Na2Cu2TeO6 (C2/m): theory against experiment

Curie-Weiss temperature
- calculated, r2SCAN+U: -25 K
- lab: -87 K (fitted between 300 and 600 K, from the magnetic susceptibility)

Volume
- calculated, SevenNet-0 (machine-learned potential): 12.94 Å³/atom
- calculated, PBE: 13 Å³/atom
- calculated, MACE-MPA-0 (machine-learned potential): 13.11 Å³/atom
- calculated, r2SCAN+U: 12.22 Å³/atom
- calculated, PBEsol: 12.4 Å³/atom
- calculated, PET-OMat-S (machine-learned potential): 12.91 Å³/atom
- calculated, r²SCAN: 12.26 Å³/atom
- lab: 12.23 Å³/atom (200 K, diffraction)